- Mg2YPd3 [P4/mmm]: LDA formation energy -0.75 eV atom⁻¹
- In4SbP3 [Pm-3m, #221]: SCAN+rVV10 formation energy 0.03 eV atom⁻¹
- Li2GeO3 [P212121]: r2SCAN formation energy -2.03 eV atom⁻¹
- MoSiC2 [R3m, #160]: PET-OMAD-S (machine-learned potential) formation energy 0.25 eV atom⁻¹
- CdZnGe2Bi4 [I-4]: HSE06 formation energy 0.12 eV atom⁻¹
- Pt3Al intermetallic [P-6m2, #187]: SCAN formation energy -0.59 eV atom⁻¹ [experiment: Pt3Al (P4/mbm): formation enthalpy -280 kJ/mol (quoted from the de Boer 1988 and Pretorius 1991 compilations)]
- Ru3Cu2Al5 intermetallic [P2/m, #10]: r2SCAN formation energy -0.63 eV atom⁻¹
- scandium tin telluride (Sc2SnTe) [R3m, #160]: r2SCAN formation energy -0.94 eV atom⁻¹
- MgHfPtZn intermetallic [F-43m, #216]: LDA formation energy -0.67 eV atom⁻¹
- HfScCu intermetallic [I4mm, #107]: TM (remark: doubtful: it includes the strain energy of another functional's geometry) formation energy -0.05 eV atom⁻¹
- Ti4NiPd [P4/mmm]: PBEsol formation energy -0.39 eV atom⁻¹
- potassium yttrium selenide (KYSe2) [P-3m1, #164]: SCAN (remark: doubtful: it includes the strain energy of another functional's geometry) formation energy -2.00 eV atom⁻¹